DFT results

monoclinic Cs₄Cu₄Te₃Se (Cm), -4.5% axial strain along [100] at fixed cross-section
functional: DFT-HSE06
calculated E_g (direct): 2.524 eV

tetragonal Cd₄MgS₅ (I4̄m2)
functional: DFT-HSE06
calculated E_g (direct): 2.435 eV

TaBiO5 (C2/c), on the lattice of VBiO5
functional: DFT-HSE06
calculated E_g (direct): 2.644 eV

monoclinic Cs₅F₄Cl (C2/m), strained +1.12% in shear between [100] and [010]
functional: r²SCAN+D3(BJ)-ATM
calculated E_g (direct): 5.867 eV

trigonal Al₈P₇As (P3m1)
functional: DFT (LDA)
calculated E_g (direct): 1.929 eV

tetragonal K₂Ba₂BiSb (P4̄m2), ε_biax = -2.25% in the (100) plane
functional: DSH
calculated E_g (direct): 1.913 eV

quartz (silica) (P3₂21), [0001] axis strained uniaxially by +0.5%
functional: DFT-HSE06
calculated E_g (direct): 8.096 eV
lab value: unstrained SiO2 (P42/mnm): optical gap 8.75 eV (single crystal, 290 K, optical absorption threshold)

orthorhombic In₅Sb₃S₃ (Pmm2)
functional: DFT-HSE06
calculated E_g (direct): 0.349 eV

orthorhombic Sc₃In₂N₅ (Immm)
functional: HSEsol
calculated E_g (direct): 2.212 eV

rhombohedral ScGaZnO₄ (R3m)
functional: DFT-HSE06
calculated E_g (direct): 4.206 eV

baddeleyite-type titanium dioxide, strained +1.5% in shear between [100] and [010]
functional: DFT-r2SCAN
calculated E_g (direct): 2.776 eV
lab value: unstrained TiO2 (anatase, I41/amd): smallest direct gap 3.5 eV

HfPtS4 (P-3m1)
functional: MN12-SX
calculated E_g (direct): 2.226 eV

Li5HBr3F (Cm)
functional: DFT-PBEsol
calculated E_g (direct): 4.140 eV

rhombohedral Y₂PdZnO₆ (R3̄)
functional: LDA (VWN)
calculated E_g (direct): 1.646 eV

hexagonal Ag₂InGaO₄ (P6̄m2)
functional: HISS
calculated E_g (direct): 3.560 eV

rhombohedral CaMgTe₂ (R3̄m), ε_biax = -1.2% in the (0001) plane
functional: ωB97X
calculated E_g (direct): 7.566 eV

monoclinic Be₃ZnSeTe₃ (Pm), ε_biax = +2% in the (100) plane
functional: DFT-PBEsol
calculated E_g (direct): 1.436 eV

tetragonal InGa₂Al₃P₆ (P4̄m2), at 1 GPa
functional: DFT-PBEsol
calculated E_g (direct): 1.493 eV

rhombohedral GeSi₁₃ (R3m)
functional: DFT-HSE06
calculated E_g (direct): 2.087 eV
directional harmonic mean hole mass ⟨1/m_h*⟩⁻¹: 0.223 mₑ

cubic PO₂ (Im3̄)
functional: r²SCAN+D3(BJ)-ATM
calculated E_g (direct): 3.820 eV

trigonal In₂GaAlP₄ (P3m1), at 4 GPa
functional: r²SCAN+rVV10
calculated E_g (direct): 1.254 eV

rhombohedral CdAlSbSe (R3m)
functional: DFT (LDA)
calculated E_g (direct): 0.285 eV

trigonal ZrSSe (P3m1), +3% (0001) biaxial strain, out-of-plane dimension fixed
functional: HSE06+D3(BJ)
calculated E_g (direct): 2.002 eV

tetragonal LaBi₂O₄Br (P4/mmm)
functional: DFT-HSE06
calculated E_g (direct): 2.934 eV